DFT results

Compound & Symmetry & Case & observed & Theory & Remark & Result \\
\hline
ordered SrZr0.5Ti0.5O3 & Fm-3m & - & - & DFT-PBE & doubtful: it includes the strain energy of another functional's geometry & formation energy -3.18 eV/atom \\
W4C3 & R-3m & on the lattice of Nb4C3 & - & DFT-PBE & - & density of states within about 0.2 eV of the Fermi level 0.631 states/eV per atom \\
Hf3Si2 & P4/mbm & - & - & DFT-PBE & - & volume 18.2 Å³/atom \\
ordered Ta0.5Nb0.5P & Pmm2 & +1.6% uniaxial strain along [010], other dimensions held & - & DFT-PBEsol & - & density of states within about 0.2 eV of the Fermi level 0.180 states/eV per atom \\
rock-salt RbCl & Fm-3m & - & volume = 35.63 Å³/atom (diffraction) & DFT-r2SCAN & - & volume 36.2 Å³/atom \\
Hf3SnO8 & P2/m & at 3 GPa & - & DFT-PBEsol & - & mean electron effective mass 0.60 m_e \\
LiF & I4/mmm & - & LiF (Fm-3m): volume = 8.17 Å³/atom (diffraction) & r2SCAN+D3(BJ) & - & volume 9.6 Å³/atom \\
SnWO5 & Pm & +1.6% biaxial strain in the (001) plane & - & DFT-PBEsol & - & lattice constant a 3.851 Å; lattice constant b 3.826 Å; lattice constant c 6.745 Å; density 6.502 g/cm³; mean distance to the nearest neighbour 1.893 Å; shortest distance from O to its first shell of neighbours 1.789 Å \\
AlBNP & P-6m2 & - & - & rev-vdW-DF2 & - & calculated band gap 0.00 eV \\
ordered Zr0.5Ti0.5O2 & I-4m2 & -0.8% biaxial strain in the (001) plane & - & DFT-PBE & - & lowest optical phonon at the zone centre (negative if imaginary) -137.3 cm⁻¹; mean electronic relative permittivity 5.569 \\
β-quartz SiO2 & - & +0.75% uniaxial strain along [1-100] & unstrained SiO2 (P42/mnm): optical gap = 8.75 eV (single crystal, 290 K, optical absorption threshold) & HSE06@PBE & - & calculated smallest direct gap 7.647 eV \\
La2ScAlO6 & C2/m & - & - & DFT-r2SCAN & - & mean electron effective mass 0.90 m_e \\
ZrP2S6 & Fdd2 & - & - & DFT-r2SCAN & - & density 2.284 g/cm³; mean distance to the nearest neighbour 2.080 Å; lattice constant a 7.940 Å; lattice constant b 11.53 Å; lattice constant c 21.95 Å; mean distance from the Zr site to its 6 nearest neighbours 2.576 Å \\
Se & P3121 & +1.2% biaxial strain in the (0001) plane & unstrained Se (trigonal, P3121): highest zone-centre phonon = 29.5 meV (A1 mode, Raman) & revPBE+D3(BJ) & without LO-TO splitting & highest zone-center phonon frequency 206 cm-1 \\
Mn6FeNi & Pm-3 & - & - & DFT-PBE & doubtful & volume 10.7 Å³/atom \\
CdAs2 & I4122 & +3% biaxial strain in the (001) plane & - & DFT-PBEsol & - & lowest optical phonon at the zone centre (negative if imaginary) 47.99 cm⁻¹ \\
CdCo2O3 & Cm & - & - & DFT-PBE & - & volume 13.4 Å³/atom \\
Ni2P2S3Se3 & R3 & - & - & rev-vdW-DF2 & - & volume 19.5 Å³/atom \\
Re3B & Cmcm & at 9 GPa & Re3B (Cmcm) at ambient pressure: volume = 12.21 Å³/atom (diffraction) & AM05 & - & volume 11.9 Å³/atom \\
Sr2CuTl2O6 & Cmce & -2.4% uniaxial strain along [010] & - & DFT-PBEsol & - & density of states within about 0.4 eV of the Fermi level 0.141 states/eV per atom; energy relative to the unstrained cell 2.709 meV/atom; uniaxial stress, positive in tension -2.444 GPa \\
ordered Si0.5Ge0.25Sn0.25 & R3m & +0.5% uniaxial strain along [0001] & - & DFT-PBE & - & density of states within about 0.2 eV of the Fermi level 0.063 states/eV per atom \\
NaLaSn2O6 & I-42m & +2% biaxial strain in the (110) plane & - & DFT-PBEsol & - & volume 13.2 Å³/atom \\
famatinite Cu3SbS4 & - & -1.5% biaxial strain in the (100) plane & unstrained Cu3SbS4 (I-42m): volume = 19.55 Å³/atom (diffraction) & DFT-r2SCAN & - & volume 19.1 Å³/atom \\
SnC & P63mc & - & - & HSE06@PBE & - & calculated smallest direct gap 1.451 eV \\
GaB3P4 & P-43m & - & - & PET-MAD-S 1.6 (machine-learned potential) & - & Vickers hardness (empirical estimate) 16.83 GPa; longitudinal speed of sound in a polycrystal 9.159 km/s; transverse speed of sound in a polycrystal 5.683 km/s; elastic Debye temperature 781.6 K \\
Au2SbCl & R3m & - & - & DFT-PBE & - & calculated band gap 0.00 eV \\
Ti2HgC2 & P4mm & -0.75% uniaxial strain along [110] & - & DFT-r2SCAN & - & density of states within about 0.2 eV of the Fermi level 0.252 states/eV per atom \\
Pt2CuIn & P4/mmm & - & - & MACE-MPA-0 (machine-learned potential) & - & bulk modulus 162 GPa \\
Sn2GeTe3 & P-3m1 & -1.2% uniaxial strain along [1-100] & - & PET-OMAD-S (machine-learned potential) & - & energy relative to the unstrained cell 0.537 meV/atom; uniaxial stress, positive in tension -0.495 GPa \\
cubic CsPbF3 & Pm-3m & - & volume = 21.77 Å³/atom (diffraction) & DFT-PBE & - & volume 23.5 Å³/atom \\
ordered In0.5Ga0.5As0.5Sb0.5 & Cm & +3% biaxial strain in the (010) plane & - & DFT-PBEsol & - & volume 30.0 Å³/atom \\
CsCl-type ScRu & - & at 4 GPa & ScRu (Pm-3m) at ambient pressure: volume = 16.43 Å³/atom (diffraction) & MACE-MPA-0 (machine-learned potential) & - & volume 16.2 Å³/atom \\